Computed values

Calculations on rock-salt BaS ((001) plane strained biaxially by +1%, remaining dimensions unchanged) with PBE+D3(BJ)+SOC (remark: doubtful) yield an effective mass of electrons of 0.44 m_0.
With WC, we obtain for B6P [R-3m] ((0001) plane strained biaxially by +2.4%, remaining dimensions unchanged) an E_strain of 16.72 meV per atom and a ⟨σ_∥⟩ (tension positive) of 12.25 GPa.
Calculations on Be3HgS4 [P-43m] with DFT-PBEsol yield a cell volume per atom of 16.7 Å³ per atom.
Calculations on TiWGe2 [P4mm] with DFT-PBEsol yield a lowest Γ-point phonon frequency excluding acoustic modes (imaginary reported as negative) of 125.2 cm^-1, a ρ_ph(300 K) in the ab plane of 13.58 micro-ohm cm, a ρ_c (phonon-limited, 300 K) of 47.58 micro-ohm cm, an e-ph coupling constant of 0.468 and an electron mean free path λ (300 K) of 7.013 nm.
With hybrid DFT (HSE06), we obtain for RbScS2 [R-3m] a computed band gap of 2.75 eV.
With DFT-PBEsol, we obtain for B3 ZnO ((111) plane strained biaxially by +4.5%) a cell volume per atom of 12.4 Å³ per atom. Experimentally, unstrained ZnO (P63mc) has a volume of 11.90 Å³/atom (298 K, diffraction).
With DFT-PBEsol, we obtain for half-Heusler LuPtSb [F-43m] a bulk elastic modulus of 116 GPa.
With AM05, we obtain for calcite CaCO3 a harmonic mean of the directional hole effective masses of 2.458 m_0.
With DFT (r2SCAN), we obtain for GaBAsSb [R3m] a harmonic mean of the directional hole effective masses of 0.158 m_0.
With DFT (r2SCAN), we obtain for δ-TiH2 [Fm-3m] (+1% biaxial strain in the (001) plane) an in-plane ρ_0 × λ (⊥ c) of 13.44 10⁻¹⁶ Ω m², a c-axis resistivity–mean free path product of 13.40 10⁻¹⁶ Ω m², an E_strain of -1.721 meV per atom and a ⟨σ_∥⟩ (tension positive) of -2.095 GPa.
With DFT-PBE, we obtain for rock-salt NbC [Fm-3m] a cell volume per atom of 11.3 Å³ per atom. Measurements on it find a volume of 11.16 Å³/atom (diffraction).
With MACE-MPA-0 (machine-learned potential), we obtain for PtRhCu6 [P-6m2] a G_Hill of 47.54 GPa, a VRH-averaged elastic modulus E of 129.2 GPa, an elastic modulus C11 of 222.7 GPa, an elastic modulus C12 of 139.9 GPa, an elastic modulus C13 of 96.28 GPa and an elastic modulus C33 of 262.9 GPa.
With MS2, we obtain for TaMo [Pm-3m] (with the lattice vectors of WMo) a DOS near E_F (about ±0.2 eV) of 0.525 states/eV per atom.
With PET-MAD-S 1.6 (machine-learned potential), we obtain for Mg2Si [Fm-3m] (-1.6% uniaxial strain along [111]) a cell volume per atom of 20.9 Å³ per atom. In experiments on unstrained Mg2Si (Fm-3m), the volume is 21.34 Å³/atom (diffraction).
Calculations on sphalerite-type CdTe ((001) plane strained biaxially by +1.2%) with DFT-PBEsol yield a mass density of 5.783 g/cc, a nearest-neighbor distance averaged over all atoms of 2.819 Å, a shortest bond length from Te to its first coordination sphere of 2.819 Å, a longest Te bond length in the first coordination shell of 2.819 Å and a strain perpendicular to the (001) plane of -1.641 %. Experimentally, unstrained CdTe (cubic, F-43m) has a density of 5.85 g/cm³.
Calculations on ordered SrTe0.25S0.75 [Pm-3m] with WC yield a harmonic mean of the directional hole effective masses of 0.409 m_0.